Calculated properties

| Formula | Space group | Case | Functional | Remark | Average electron effective mass [m₀] | experiment |
|---|---|---|---|---|---|---|
| hexagonal MoSSe | P-6m2 | - | PBE+D3(BJ) | - | 0.65 | - |
| tetragonal Zr2ScNaO6 | I-42m | - | DFT (PBE) | doubtful | 2.33 | - |
| α-LiH2N | I-4 | - | DFT (PBEsol) | - | 0.55 | - |
| monoclinic ordered Mg0.6Zn0.4Se | C2/m | - | DFT (PBEsol) | - | 0.26 | - |
| cubic TiSrO3 | Pm-3m | - | mBJ | - | 0.76 | electron mass 1.8 mₑ (roughly, a density-of-states mass, at light doping, below 9 K, from the electronic specific heat, on Nb-doped single crystals) |
| monoclinic MoZrO5 | Pm | ε_biax = +1% in the (010) plane | DFT (PBEsol) | doubtful | 0.80 | - |
| cubic TiHfLaLiO6 | F-43m | under 10 GPa | DFT-LDA | - | 0.58 | - |
| monoclinic ordered LiCl0.75Br0.25 | C2/m | - | DFT (PBEsol) | - | 0.44 | - |
| In2GaAlO6 | Cm | +1% biaxial strain in the (001) plane | DFT-LDA | - | 0.21 | - |
| GaAs | - | - | DFT (PBE) | - | 0.03 | electron mass 0.068 m_e (Γ valley) |
| orthorhombic ordered In0.5Ga0.5S0.5Te0.5 | Pmn21 | +3% uniaxial strain parallel to [100] | rSCAN | - | 0.25 | - |
| HfSi3O8 | P3 | - | DFT (PBEsol) | - | 0.62 | - |
| tetragonal ordered Al0.5Ga0.5BN2 | P-42m | - | DFT (PBEsol) | - | 0.54 | - |
| monoclinic Zn2CdSeTe2 | Cm | ε_biax = +2.4% in the (010) plane | vdW-DF2 | doubtful: the gap is so narrow that the bands may be inverted | 0.05 | - |
| monoclinic In3Y2BN6 | Cm | - | DFT (PBEsol) | - | 0.15 | - |
| orthorhombic ordered Ga0.75Al0.25As0.75Sb0.25 | Pmm2 | - | rSCAN | doubtful | 0.06 | - |
| monoclinic ordered Ti0.5Zr0.5O2 | Pc | - | DFT (PBEsol) | doubtful | 1.80 | - |
| orthorhombic GaSBr | Pmmn | - | rev-vdW-DF2 | doubtful | 0.64 | - |
| orthorhombic TiSnPb2O6 | Imm2 | - | PBEsol+U | doubtful | 0.35 | - |
| TiO2 | Pnma | +3% biaxial strain in the (001) plane, other dimensions held | GFN1-xTB (tight binding) | doubtful: it relaxed to a cell whose proportions differ from the given one's by over 8% | 2.44 | unstrained TiO2 (anatase, I41/amd): electron mass 1 m_e (approximate) |
| orthorhombic ordered Ga0.5Al0.5P | Pmc21 | uniaxial [001] strain of +2.4%, laterally clamped | DFT (PBEsol) | - | 0.27 | - |
| orthorhombic AgAuCsCl3 | Ama2 | (001)-plane biaxial strain: +3.6%, cell clamped out of plane | BLYP | - | 0.88 | - |
| tetragonal ordered Ga0.5Al0.5As0.25Sb0.75 | P-4m2 | - | DFT (PBEsol) | - | 0.15 | - |
| tetragonal ordered Cd0.5Zn0.5S | P-4m2 | - | PBE+D3 | - | 0.14 | - |
| SnGe3Se4 | Pm | -0.75% biaxial strain in the (001) plane | DFT-LDA | - | 0.21 | - |
| tetragonal MgGeO2 | P4mm | under 3 GPa | rev-vdW-DF2 | - | 0.79 | - |
| trigonal ordered Cd0.5Zn0.5S0.75Se0.25 | P3m1 | - | GLLB-SC | - | 0.16 | - |
| InAlN2 | P3m1 | +2.25% uniaxial strain along [1-100], other dimensions held | DFT (PBEsol) | - | 0.14 | - |
| trigonal GaBiCu2O4 | P-3m1 | - | r2SCAN meta-GGA | - | 0.52 | - |
| orthorhombic Al6P5As | C222 | - | DFT (PBEsol) | - | 0.31 | - |
| cubic ordered Rb0.5K0.5MgF3 | Fm-3m | - | r2SCAN meta-GGA | - | 0.50 | - |
| monoclinic ZnPbS2 | Cm | - | DFT (PBEsol) | doubtful | 0.20 | - |